InSbSeTe2 (C2/m), on the lattice of BiSbSeTe2 | LDA | density of states within about 0.2 eV of the Fermi energy 0.271 states/eV per atom
MgZnO₂ (C2/m) | MACE-MPA-0 (machine-learned potential) | volume 9.9 A^3/atom
perovskite potassium tantalate | r2SCAN | Debye temperature (elastic) 621.4 K; vs measured: Debye temperature 594 K (cubic perovskite, from elastic constants, low-temperature limit)
Ga₃Al₂PAs₄ (R3m) | PBE | computed E_g 0.72 eV
Bi₂Sb₂Se₃Te₃ (R3m) | PBE+D3(BJ) | unit-cell parameter a 4.206 Å | c-axis lattice parameter 58.29 Å | density 7.147 g/cm^3 | mean NN distance 2.982 Å | shortest bond length from Sb to its first coordination sphere 2.980 Å | longest center-to-vertex distance in the Sb coordination polyhedron 3.017 Å
ilmenite-type potassium metaantimonate | PBEsol | electron effective mass 0.44 m₀
V2PBr (Amm2) | HSE06 | largest single-site spin moment (m_max) 2.146 Bohr magnetons
As₄P₃Cl₃ (Pc), +2.25% biaxial strain in the (001) plane, other dimensions held | PBE+D3(BJ) | directionally averaged hole effective mass (harmonic mean) 1.613 m₀
CsPbCl2Br (P4/mmm) | rSCAN | computed min. direct gap 2.073 eV; vs measured: CsPbCl2Br (alloy, Pnma): band gap 2.88 eV
La₂CuMn₃Ge₄ (P4̄m2) | PBE | largest single-site spin moment (m_max) 3.210 Bohr magnetons
BeS2 (Cccm) | SCAN | volume 20.8 A^3/atom
Sr₃MgPtO₆ (R3̄c) | LDA (remark: doubtful: the differences between the cells may be largely numerical noise or rounding) | directionally averaged hole effective mass (harmonic mean) 1.669 m₀
tungsten trioxide (Pm3̄m), +2% uniaxial strain along [001] | MACE-MPA-0 (machine-learned potential) (remark: without LO-TO splitting) | maximum zone-center phonon frequency (no LO-TO splitting) 571 cm-1
α-ferrous sulfate, spins alternating (001) planes | PBE | largest single-site spin moment (m_max) 3.309 Bohr magnetons | energy relative to the ferromagnetically initialized state -8.09 meV per Fe atom; vs measured: FeSO4 (CrVO4 type, Cmcm): ordered moment 4.1 μB (for Fe)
Cu₂CN₂ (I4/mmm) | PBEsol (remark: doubtful: the gap is so narrow that the bands may be inverted) | directionally averaged hole effective mass (harmonic mean) 0.816 m₀
Zn6WO8 (Fm-3m), at 4 GPa | PBE | computed E_g 0.00 eV